DFT results

Formula	Symmetry	Case	Functional	Result	experiment
γ-ZnCl₂	-	(001) facet	band alignment in G0W0 (on r²SCAN's bands)	IP (G0W0) 9.84 eV; electron affinity χ of the lowest-energy surface from G_0W_0 3.20 eV	-
Bi2 O8 Re1 Y1	P1̄	(001) facet	G0W0 from r²SCAN, with the vacuum from r²SCAN	IP (G0W0) 8.88 eV; EA (G0W0) 5.05 eV	-
Al1 Br1 Se2 Tl2	I4̄m2	(110) facet	band alignment in G0W0 (on r²SCAN's bands)	IP (G0W0) 6.18 eV; electron affinity χ of the lowest-energy surface from G_0W_0 3.89 eV	-
Cd3 Cl16 Hg1 Li8	P2/m	(011) facet	band alignment in G0W0 (on r²SCAN's bands)	IP (G0W0) 8.62 eV; electron affinity χ of the lowest-energy surface from G_0W_0 3.19 eV	-
In1 O4 Sb1	P4̄2₁m	(110) facet	band alignment in G0W0 (on r²SCAN's bands)	IP (G0W0) 9.34 eV; electron affinity χ of the lowest-energy surface from G_0W_0 6.26 eV	-
Cl1 O1 Sb1	P4/nmm	(001) facet	band alignment in G0W0 (on r²SCAN's bands)	IP (G0W0) 8.07 eV; electron affinity χ of the lowest-energy surface from G_0W_0 4.97 eV	-
SrGeTeO6	P312	(0001) surface	band alignment in G0W0 (on r²SCAN's bands)	IP (G0W0) 6.29 eV; electron affinity χ of the lowest-energy surface from G_0W_0 0.15 eV	-
Cl3 Li1 Mg1	P3̄1m	(0001) facet	band alignment in G0W0 (on r²SCAN's bands)	IP (G0W0) 8.45 eV; electron affinity χ of the lowest-energy surface from G_0W_0 -0.17 eV	-
Cl2 S2 Ta1	P1̄	(001) facet	band alignment in G0W0 (on r²SCAN's bands)	IP (G0W0) 6.35 eV; electron affinity χ of the lowest-energy surface from G_0W_0 3.38 eV	-
Cu4TiS4	P-43m	(100) surface	band alignment in G0W0 (on r²SCAN's bands)	IP (G0W0) 5.42 eV; EA (G0W0) 3.42 eV	-
Bi2 O8 Tc1 Y1	C2/m	(001) facet	G0W0 from r²SCAN, with the vacuum from r²SCAN	IP (G0W0) 8.65 eV; EA (G0W0) 5.15 eV	-
Cd2SnF6	P-31m	(11-20) surface	band alignment in G0W0 (on r²SCAN's bands)	IP (G0W0) 7.31 eV; electron affinity χ of the lowest-energy surface from G_0W_0 2.64 eV	-
Cl3 In1 Mg1	R3̄	(0001) facet	band alignment in G0W0 (on r²SCAN's bands)	IP (G0W0) 6.93 eV; electron affinity χ of the lowest-energy surface from G_0W_0 2.09 eV	-
Ag1 Ga1 P2 S6	C2	(001) facet	band alignment in G0W0 (on r²SCAN's bands)	IP (G0W0) 6.67 eV; electron affinity χ of the lowest-energy surface from G_0W_0 4.67 eV	-
ZnCrO4	Cmcm	(011) surface	band alignment in G0W0 (on r²SCAN's bands)	IP (G0W0) 9.01 eV; electron affinity χ of the lowest-energy surface from G_0W_0 5.20 eV	-
Hf3 O16 Pb1 Si4	P4̄m2	(100) facet	band alignment in G0W0 (on r²SCAN's bands)	IP (G0W0) 9.68 eV; electron affinity χ of the lowest-energy surface from G_0W_0 5.45 eV	-
GeS	P21/c	(010) surface	band alignment in G0W0 (on r²SCAN's bands)	IP (G0W0) 5.90 eV; electron affinity χ of the lowest-energy surface from G_0W_0 4.05 eV	GeS (Pnma): electron affinity 4.11 eV (photoemission ionisation energy minus band gap); GeS (orthorhombic layered, Pnma): ionisation energy 5.74 eV (XPS)
Hg1 Li2 O2	I4/mmm	(110) facet	band alignment in G0W0 (on r²SCAN's bands)	IP (G0W0) 6.59 eV; electron affinity χ of the lowest-energy surface from G_0W_0 4.32 eV	-
Li2SnPoO6	Pnn2	(010) surface	band alignment in G0W0 (on r²SCAN's bands)	IP (G0W0) 9.40 eV; electron affinity χ of the lowest-energy surface from G_0W_0 6.18 eV	-
O6 Sb2 U1	C2/m	(001) facet	band alignment in G0W0 (on r²SCAN's bands)	IP (G0W0) 6.59 eV; electron affinity χ of the lowest-energy surface from G_0W_0 2.74 eV	-
O6 Si2 Sn1	C2/c	(110) facet	band alignment in G0W0 (on r²SCAN's bands)	IP (G0W0) 9.72 eV; electron affinity χ of the lowest-energy surface from G_0W_0 2.95 eV	-
Ba3 Cl2 In2 O5	I4/mmm	(001) facet	band alignment in G0W0 (on r²SCAN's bands)	IP (G0W0) 6.56 eV; electron affinity χ of the lowest-energy surface from G_0W_0 3.12 eV	-
Ge1 Pb1 S2	P2₁	(001) facet	band alignment in G0W0 (on r²SCAN's bands)	IP (G0W0) 5.03 eV; electron affinity χ of the lowest-energy surface from G_0W_0 3.40 eV	-
F8 Pb1 Sn1	P4/mmm	(001) facet	band alignment in G0W0 (on r²SCAN's bands)	IP (G0W0) 13.01 eV; electron affinity χ of the lowest-energy surface from G_0W_0 7.43 eV	-
O7 Sn1 Ta2	I4̄m2	(001) facet	band alignment in G0W0 (on r²SCAN's bands)	IP (G0W0) 8.22 eV; electron affinity χ of the lowest-energy surface from G_0W_0 3.65 eV	-
F8 Sb1 Tl1	P1̄	(11̄0) facet	band alignment in G0W0 (on r²SCAN's bands)	IP (G0W0) 12.48 eV; electron affinity χ of the lowest-energy surface from G_0W_0 5.65 eV	-
HgCd2F6	Immm	(101) surface	band alignment in G0W0 (on r²SCAN's bands)	IP (G0W0) 9.89 eV; electron affinity χ of the lowest-energy surface from G_0W_0 4.85 eV	-
layered LiRhO₂	-	(101̄4) facet	band alignment in G0W0 (on r²SCAN's bands)	IP (G0W0) 5.29 eV; EA (G0W0) 2.13 eV	-
chalcopyrite AgAlTe₂	-	(110) facet	band alignment in G0W0 (on r²SCAN's bands)	IP (G0W0) 6.14 eV; electron affinity χ of the lowest-energy surface from G_0W_0 3.85 eV	-